Simulation summary

According to MACE-MPA-0 (machine-learned potential), ordered Ga$_{0.5}$Al$_{0.5}$As$_{0.5}$Sb$_{0.5}$ (space group #25) has a mean atomic volume of 26.5 Å³/atom.
According to MACE-MPA-0 (machine-learned potential), PdCr$_2$RuP$_4$ (space group #164) (+2.4% biaxial strain in the (0001) plane) has a mean atomic volume of 13.5 Å³/atom.
At the PET-OMat-S (machine-learned potential) level, KCo$_2$Hg$_9$ (space group #191) (+1% uniaxial strain along [1-100]) shows a mean atomic volume of 25.1 Å³/atom.
According to DFT-LDA, hexagonal MoTe$_2$ has a mean atomic volume of 24.8 Å³/atom. Experiment gives it a volume of 24.96 Å³/atom (diffraction).
According to PET-OMAD-S (machine-learned potential), VWSi4 (space group Cmmm) has a mean atomic volume of 13.0 Å³/atom.
According to PET-OMat-S (machine-learned potential), orthorhombic SrH$_2$ has a mean atomic volume of 14.9 Å³/atom. In the lab, it shows a volume of 14.93 Å³/atom (293 K, diffraction).
At the DFT-LDA level, ordered AlP$_{0.5}$Sb$_{0.5}$ (space group #156) (-1.5% uniaxial strain along [11-20]) shows a mean atomic volume of 23.8 Å³/atom.
According to DFT (PBEsol), YScN$_2$ (space group #123) has a mean atomic volume of 12.8 Å³/atom.